According to DFT-HSE06, the scandium gallium aluminum oxide ScGa$_2$AlO$_6$ [#146] (remark: doubtful: it includes the strain energy of another functional's geometry) has an energy of mixing from Ga3AlO6 and Sc3AlO6 in the R3 structure of 12.68 meV/atom. According to RPBE, ordered Ga$_{0.5}$Al$_{0.5}$N(11$\bar{2}$0) surface [#156] (6.3 Å thick film) has an ionization energy of 5.72 eV. According to DFT-r2SCAN, the (100) surface of Ru-Al compound RuAl$_2$ [#139] (12.5 Å thick film) has a work function of 4.28 eV. According to DFT-PBE, ordered Na$_{0.75}$Li$_{0.25}$Br$_{0.5}$Cl$_{0.5}$ [#35] has a volume of 30.5 Å³/atom. In experiments on CdTe (P63mc), the band gap is 1.47 eV (film, UV-Vis absorption). At the HSE06@PBE level, wurtzite CdTe(10$\bar{1}$0) surface (15.9 Å thick film) shows a calculated smallest direct gap of 1.852 eV. Experiment gives undoped GeO2 (rutile, P42/mnm) a band gap of 4.68 eV. According to DFT-PBEsol, the point defect F$_{\mathrm{O}}$ in CaCl2-type GeO$_2$ (doped at 1 in 16, biaxially strained by -1% in the (100) plane) has a calculated widest gap near the Fermi level of 1.396 eV and a calculated gap between filled and empty levels of 0.000 eV. According to DFT-r2SCAN, the point defect Ag$_{\mathrm{Zn}}$ (site 5 of 5) in magnesium zinc oxide Mg$_2$Zn$_5$O$_7$ [#160] (1-in-15 replacement) (remark: doubtful: the moment doesn't fit the electron count, so bands are partly filled on this k-mesh) has a net spin moment of the cell of 0.754 μB and a largest spin moment on one atom of 0.220 μB. Measurements on HgS (phase not stated) find an ionisation energy of 5.9 eV (photoelectric threshold). At the LAK level, the (110) surface of metacinnabar (HgS) (16.6 Å thick film) shows an ionization energy of 5.84 eV. As measured, bulk W0.5Mo0.5Se2 (alloy, P63/mmc) has a smallest direct gap of 1.6 eV (80 K, reflectance). According to PBE+D3(BJ), a freestanding sheet of ordered W$_{0.5}$Mo$_{0.5}$Se$_2$ [#59] (2-layer-thick film) has a calculated smallest direct gap of 1.314 eV. According to PBE+D3(BJ), the neutral point defect S$_{\mathrm{Se}}$ in Sn$_2$HfS$_5$Se [#156] (36-atom supercell, referenced to the pure elements) has a defect formation energy of -0.36 eV. At the DFT-PBE level, the neutral point defect O$_{\mathrm{i}}$ in Nb$_3$CP$_2$ [#155] (24-atom supercell, referenced to the pure elements) (remark: doubtful: it includes the strain energy of another functional's geometry) shows a defect formation energy of -2.09 eV. At the DFT-PBE level, Cu3AgO2 [R-3m] shows a density of 6.204 g/cm³, a mean distance to the nearest neighbour of 1.919 Å and a mean distance from Cu to its 2 nearest neighbours of 1.842 Å. According to DFT-PBE, the magnesium zirconium silicide MgZr$_3$Si$_4$ [#44] has a density of states within about 0.4 eV of the Fermi level of 0.377 states/eV per atom. At the PBE+D3(BJ) level, the (100) surface of Au3In [Pmmn] (7.1 Å film) shows a work function of 4.64 eV. According to HSEsol, a freestanding sheet of lead sulfide PbS has an ionization energy of 4.75 eV. According to DFT-r2SCAN, the neutral point defect v$_{\mathrm{Si}}$ in ordered Hf$_{0.25}$Zr$_{0.75}$SiS [#107] (24-atom supercell, referenced to the pure elements) (remark: doubtful) has a defect formation energy of 2.08 eV. According to WC, ordered Li$_2$Si$_{0.5}$Ge$_{0.5}$O$_3$ [#8] (remark: doubtful: it includes the strain energy of another functional's geometry) has an energy of formation of -2.26 eV/atom. At the DFT-PBE level, Hf$_2$CN [#12] shows a lattice constant a of 12.30 Å, a lattice constant b of 3.208 Å, a lattice constant c of 11.10 Å and a β of the conventional cell of 116.8 °. According to DFT-PBEsol, a neutral O vacancy in NaInO2 [R-3m] (28-atom cell, from the pure elements) has a defect formation energy of 4.33 eV. At the RPBE level, the (001) surface of Co-Al compound CoAl$_2$ [#10] (19.0 Å thick film) shows a density of states within about 0.2 eV of the Fermi level of 0.597 states/eV per atom. According to DFT-PBE, GeTiO$_4$(100) surface [#113] (6.8 Å thick film) has an ionization energy of 7.95 eV. According to DFT-PBE, the point defect Lu$_{\mathrm{Zr}}$ (site 2 of 6) in Y-Ti-Zr compound YTiZr$_2$ [#156] (16.7% Lu doping) has a lattice constant a of 3.279 Å, a lattice constant c of 31.12 Å, a mean distance from the doped site to its 12 nearest neighbours of 3.212 Å and a change in volume per atom of 1.798 %. At the EAM (force field) level, ordered W$_{0.8}$Mo$_{0.2}$(010) surface [#69] (6.7 Å thick film) shows a surface energy of 2.49 J/m2. At the MACE-MPA-0 (machine-learned potential) level, the (001) surface of Ta2TiC3 [Immm] (9.4 Å film) shows a surface energy of 3.19 J/m2.